Computed values

We ran HSE06+D3(BJ) on V<sub>2</sub>CP<sub>2</sub> in C2/m (remark: without LO-TO splitting) and found that its highest zone-center phonon frequency is 718 cm⁻¹.
When VS<sub>2</sub> (vanadium(IV) sulfide) in R3m is calculated with rVV10 (remark: without LO-TO splitting), the highest zone-center phonon frequency is 391 cm⁻¹. As measured, VS2 (P-3m1) has a highest zone-centre phonon of 390 cm⁻¹ (powder, 5 K, far-infrared absorption in a CsI pellet).
We ran PET-OMAD-S+D3(BJ) (machine-learned potential) on KIrS2 in R3m (remark: without LO-TO splitting) and found that its highest zone-center phonon frequency is 355 cm⁻¹.
We ran LDA on InSnSb in F-43m (remark: without LO-TO splitting) and found that its highest zone-center phonon frequency is 92 cm⁻¹.
We ran LDA on Sn<sub>2</sub>Ge<sub>3</sub>Si<sub>3</sub> in R3m (remark: without LO-TO splitting) and found that its highest zone-center phonon frequency is 434 cm⁻¹.
When VNb<sub>3</sub>CN<sub>3</sub> in P3m1 is calculated with SevenNet-l3i5 (machine-learned potential) (remark: without LO-TO splitting), the highest zone-center phonon frequency is 779 cm⁻¹.
When HfZr<sub>3</sub>Pd<sub>8</sub> in Immm is calculated with PBEsol (remark: without LO-TO splitting), the highest zone-center phonon frequency is 197 cm⁻¹.
We ran HSE06 on Sc<sub>3</sub>AgAl<sub>2</sub> in P4/mmm (remark: without LO-TO splitting) and found that its highest zone-center phonon frequency is 287 cm⁻¹.
We ran r2SCAN on BaAu<sub>2</sub>O<sub>4</sub> in I4<sub>1</sub>/a (-1.2% uniaxial strain along [001]) (remark: without LO-TO splitting) and found that its highest zone-center phonon frequency is 635 cm⁻¹.
When TiSi2C3 in P3m1 is calculated with r2SCAN (remark: without LO-TO splitting), the highest zone-center phonon frequency is 834 cm⁻¹.
We ran CHGNet 0.3.0 (machine-learned potential) on TiAu5 in Cmmm (at 20 GPa) (remark: without LO-TO splitting) and found that its highest zone-center phonon frequency is 186 cm⁻¹.
When BiTeS in C2/m (+3.6% uniaxial strain along [010], other dimensions held) is calculated with PBEsol (remark: without LO-TO splitting), the highest zone-center phonon frequency is 180 cm⁻¹.
When Zn<sub>5</sub>S<sub>2</sub>Se<sub>2</sub>Te in R3m (+1.5% biaxial strain in the (10-10) plane) is calculated with PBEsol (remark: without LO-TO splitting), the highest zone-center phonon frequency is 317 cm⁻¹.
When InGa6P5As2 in R3m (-0.75% uniaxial strain along [11-20]) is calculated with PET-OMat-S (machine-learned potential) (remark: without LO-TO splitting), the highest zone-center phonon frequency is 363 cm⁻¹.
We ran PET-OMat-S (machine-learned potential) on LaLuZrGa2 in I-4m2 (at 8 GPa) (remark: without LO-TO splitting) and found that its highest zone-center phonon frequency is 250 cm⁻¹.
We ran SevenNet-0 (machine-learned potential) on SrCaCdGa in F-43m (remark: without LO-TO splitting) and found that its highest zone-center phonon frequency is 125 cm⁻¹.